Simulation summary

We ran PET-MAD-S 1.6 (machine-learned potential) on NaScGeBr$_3$Cl$_3$ (P1, no. 1) and found that its shear modulus (Hill average) is 8.48 GPa, its Young's modulus (Hill average) is 22.27 GPa, its Poisson's ratio (Hill average) is 0.314, its longitudinal speed of sound in a polycrystal is 3.122 km/s, its transverse speed of sound in a polycrystal is 1.627 km/s and its elastic Debye temperature is 178.4 K.

When TiPdGe (P-62m) (+1% uniaxial strain along [11-20], other dimensions held) is calculated with r²SCAN, the density of states within about 0.2 eV of the Fermi level is 0.468 states/eV per atom, the energy relative to the unstrained cell is 1.112 meV/atom and the uniaxial stress, positive in tension is 2.384 GPa.

When ZrGeO4 (Cmmm) (-3% biaxial strain in the (001) plane) is calculated with r²SCAN, the lowest optical phonon at the zone centre (negative if imaginary) is 82.13 cm⁻¹, the mean electronic relative permittivity is 4.461 and the long-wavelength refractive index (mean over directions) is 2.112.

We ran N12 on Sn$_6$STe$_5$ (P-3m1, no. 164) (-4.5% (10-10) biaxial strain) (remark: doubtful) and found that its energy relative to the unstrained cell is 25.77 meV/atom.

When LaSc2Ga3 (P4/mmm) is calculated with r2SCAN+D3(BJ)-ATM, the volume is 21 Å³ per atom.

When InAl$_3$N$_4$ (Amm2, no. 38) (-2.4% [100] uniaxial strain, lateral dimensions fixed) is calculated with PBEsol+SOC, the calculated smallest direct gap is 1.876 eV.

When aluminium monoselenide (AlSe) (R3m, no. 160) is calculated with rev-vdW-DF2, the volume is 25 Å³ per atom.

We ran HSE06 on NaGaSe$_2$ (I-42d, no. 122) and found that its volume is 27 Å³ per atom.

When D019 Fe$_3$Sn (P6$_3$/mmc, no. 194) (-1.2% (0001) biaxial strain) is calculated with SCAN+rVV10, the net magnetic moment is 1.9 μB per atom. Experiment gives Fe3Sn (P63/mmc) a net moment of 1.7 μB/atom (at 2 K, by SQUID magnetometry, on a single crystal).

We ran MACE-MPA-0 (machine-learned potential) on TaVMn$_4$Ga$_2$ (I4/mmm, no. 139) and found that its volume is 13 Å³ per atom.

When Y$_2$VSbO$_8$ (I-4m2, no. 119) (lattice fixed to that of Y$_2$VAsO$_8$) is calculated with DD-RSH-CAM, the calculated smallest direct gap is 6.999 eV.

When In2Ga4NP4As (P1) is calculated with PBEsol, the bulk modulus is 83 GPa.

When GeSbSe$_3$ (R-3, no. 148) ([1-100] axis strained uniaxially by +1%) is calculated with PET-OMat-S+D3(BJ) (machine-learned potential), the lowest optical phonon at the zone centre (negative if imaginary) is 34.81 cm⁻¹.

We ran HSE06 on MoRu$_7$ (Cmm2, no. 35) and found that its calculated band gap is 0.0 eV.

When MnAl2Pd9 (P-3m1) is calculated with rVV10, the net magnetic moment is 0.3 μB per atom.

When Pt$_2$PdZn$_4$ (I4/mmm, no. 139) is calculated with WC+SOC, the density of states within about 0.2 eV of the Fermi level is 0.277 states/eV per atom.